- IrCo in R3̄m, rhombohedral, (101̄1) facet, 9.1 Å thick film: DFT (LDA) (remark: doubtful: the cells may differ in a second way, such as a distortion that only some of them made, so their differences needn't come from the stated change) total magnetic moment per atom 0.84 μB per atom
- RhPd₃ in I4/mmm, tetragonal: DFT (LDA) total magnetic moment per atom 0.15 μB per atom
- Ir₂Co₃Ag in P3m1, trigonal: DFT-r2SCAN total magnetic moment per atom 1.15 μB per atom
- MnPt₃Cu in Cmcm, orthorhombic, (001) facet, 7.7 Å thick film: r2SCAN+rVV10 (remark: not the ground state) total magnetic moment per atom 0.94 μB per atom
- Zr₃VTe₈ in R3̄m, rhombohedral: r2SCAN+D3(BJ) (remark: doubtful: the cells may be in different spin or electronic states, so their differences needn't come from the stated change) total magnetic moment per atom 0.14 μB per atom
- Mg3Tb in Fm-3m: PBEsol+SOC total magnetic moment per atom 1.43 μB per atom
- BaTaRhO₆ in P312, trigonal, (112̄0) facet, 5.3 Å thick film: DFT-HSE06 total magnetic moment per atom 0.00 μB per atom
- RuInI₆ in C2, monoclinic, nanosheet, 2-layer: rev-vdW-DF2 total magnetic moment per atom 0.12 μB per atom
- NiFe in P4/nmm, (100) surface, 7.3 Å film: DFT (LDA) total magnetic moment per atom 1.59 μB per atom
- FeCo₄Ge in C2/m, monoclinic, (100) facet, 14.9 Å thick film: HISS (remark: doubtful: the cells may be in different spin or electronic states, so their differences needn't come from the stated change) total magnetic moment per atom 1.68 μB per atom
- Ni2Cu in I41/amd, (001) surface, 20.9 Å film: HISS total magnetic moment per atom 0.57 μB per atom
- Fe₃Ir₃Co₈ in Cmmm, orthorhombic: DFT-PBEsol total magnetic moment per atom 1.42 μB per atom
- MnCo₂Ga₈ in Cmmm, orthorhombic: DFT-PBEsol total magnetic moment per atom 0.10 μB per atom
- La₅P₄As, (001) slab, ≈11-Å-thick layer, film plane {110} in the underlying cubic frame, outermost La exchanged for Ce: DFT-PBEsol total magnetic moment per atom 0.15 μB per atom
- Mn₃Rh₂Pt in P3̄m1, trigonal: vdW-DF2 total magnetic moment per atom 2.18 μB per atom
- SrCrNiP2 in I-4m2, (100) surface, 3.8 Å film: DFT-r2SCAN total magnetic moment per atom 0.60 μB per atom
- FePt2Au in P4/mmm: v2-sregTM total magnetic moment per atom 0.91 μB per atom
- Fe₂CoNi₃ in Cmmm, orthorhombic: r2SCAN+rVV10 total magnetic moment per atom 1.64 μB per atom
- CoNi₃Al₃ in Imm2, orthorhombic: r2SCAN+rVV10 total magnetic moment per atom 0.22 μB per atom
- NbV₄Fe₅ in P4/mmm, tetragonal: DFT-r2SCAN (remark: doubtful) total magnetic moment per atom 0.48 μB per atom
- NiSb2O6 in P42/mnm, (100) surface, 4.7 Å film: DFT-HSE06 total magnetic moment per atom 0.22 μB per atom
- CoCr₂Se₄ in C2/m, monoclinic, (001) facet, 10.9 Å thick film: HISS (remark: doubtful: the cells may differ in a second way, such as a distortion that only some of them made, so their differences needn't come from the stated change) total magnetic moment per atom 1.00 μB per atom
- Cr₅Fe₃ in Cmmm, orthorhombic, (010) facet, 3.9 Å thick film: DFT (LDA) total magnetic moment per atom 0.98 μB per atom
- TaCo₂In in Fm3̄m, cubic, (110) facet, 6.4 Å thick film: DFT-r2SCAN total magnetic moment per atom 0.53 μB per atom
- VCl3 in C2/m, sheet, 1 layer: r2SCAN+D3(BJ) (remark: doubtful) total magnetic moment per atom 0.50 μB per atom
- MnCo2Al, (110) film, about 10 Å thick, with Sn for the outermost Al: DFT (LDA) total magnetic moment per atom 1.03 μB per atom
- Heusler Mn₂VAl: mBEEF (remark: doubtful) total magnetic moment per atom 0.50 μB per atom; vs experiment: saturation moment per atom = 0.4575 μB (polycrystal, 5 K, SQUID VSM magnetisation)
- LiGdS₂ in R3̄m, rhombohedral: DFT-HSE06 total magnetic moment per atom 1.75 μB per atom
- RhCo in I4₁/amd, tetragonal, (001) facet, 12.9 Å thick film: DFT-HSE06 total magnetic moment per atom 1.60 μB per atom
- FeCoPd₂ in I4/mmm, tetragonal, (100) facet, 3.7 Å thick film: DFT-r2SCAN total magnetic moment per atom 1.53 μB per atom
- O3-NaCoO2 in R-3m, (11-20) surface, 7.2 Å film: DFT-r2SCAN (remark: doubtful: the run may have ended in a false, metastable or unconverged electronic or spin state) total magnetic moment per atom 0.80 μB per atom
- Sr3Co2O4Cl2, (101) film, about 8 Å thick: GAM total magnetic moment per atom 0.45 μB per atom